{"formula": "WMo2", "sg": "I4/mmm, No. 139", "xc": "EAM (force field)", "cell volume per atom [A^3/atom]": 15.8}
{"formula": "MgAg2In", "sg": "Fm-3m", "xc": "DFT-LDA", "cell volume per atom [A^3/atom]": 17.6}
{"formula": "Y2AsPO8", "sg": "I-4m2, No. 119", "xc": "DFT (PBEsol)", "cell volume per atom [A^3/atom]": 12.5}
{"formula": "KZnP", "sg": "P-6m2, No. 187", "xc": "DFT (PBEsol)", "cell volume per atom [A^3/atom]": 23.8, "measured": "KZnP (P63/mmc): volume = 24.48 Å³/atom (diffraction)"}